When YTaO4 (yttrium tantalate) (P21) is calculated with MACE-MPA-0 (machine-learned potential), the arithmetic mean of the Voigt and Reuss shear moduli is 76.65 GPa, the polycrystalline Young's modulus (Hill) is 197.8 GPa and the highest Gamma-point phonon wavenumber of the calculated cell is 761.4 cm⁻¹. When YTaO4 (P2/c) is measured, the Young's modulus is 182 GPa (film, nanoindentation).
We ran HSE06@PBE on a two-dimensional crystal of WSSe (two layers, turned 180°, Se over W) and found that its calculated band gap is 1.52 eV.
When Al3Ga3P4As2 (Cm) (1 + 1 superlattice) is calculated with DFT (PBEsol), the formation energy is -0.44 eV per atom.
We ran MACE-MPA-0 (machine-learned potential) on defect chalcopyrite mercury thiogallate (I-4) and found that its formation energy is -0.55 eV per atom.
When CdZnSSe (R3m) is calculated with PBE+D3(BJ), the volume per atom is 23.8 Å^3/atom.
When ordered Ta0.5Nb0.5N (Pmma) is calculated with DFT (PBE), the volume per atom is 10.7 Å^3/atom.
We ran r2SCAN meta-GGA on WMoP2SbAs (Cm) (1 + 1 superlattice) and found that its electronic density of states near the Fermi level (within about 0.4 eV) is 0.393 states/eV per atom.
We ran DFT-LDA on a two-dimensional crystal of ordered AlTe0.5Se0.5 (two layers, parallel, Se over Te) (remark: doubtful) and found that its ionization potential (IP) is 5.07 eV.
We ran DFT-LDA on Ga3AlN2Sb2 (Cm) and found that its volume per atom is 18.0 Å^3/atom.
We ran HSE06 hybrid DFT on a two-dimensional crystal of WSTe (remark: doubtful) and found that its electron affinity (EA) is 2.87 eV.
When NaLiZn3Te4 (P-43m) (1 + 1 superlattice) is calculated with DFT (PBE), the directional harmonic mean hole mass ⟨1/mh*⟩⁻¹ is 0.240 m0.
When CaCdAsH (P4/mmm) (2 + 2 superlattice) is calculated with DFT (PBEsol), the mass per unit volume is 4.863 g/cm3, the avg. NN distance rNN is 2.444 angstrom, the lattice parameter a is 4.557 angstrom, the cell length c is 15.03 angstrom, the mean interatomic distance between calcium and its 2 nearest neighbouring atoms is 2.279 angstrom and the mean interatomic distance between cadmium and its 2 nearest neighbouring atoms is 2.279 angstrom.